K2AgSbS4 (Pnn2): calculated and measured properties

Volume. Calculations give 26.3 Å³/atom with r2SCAN+rVV10. In the lab it is 27.04 Å³/atom (diffraction).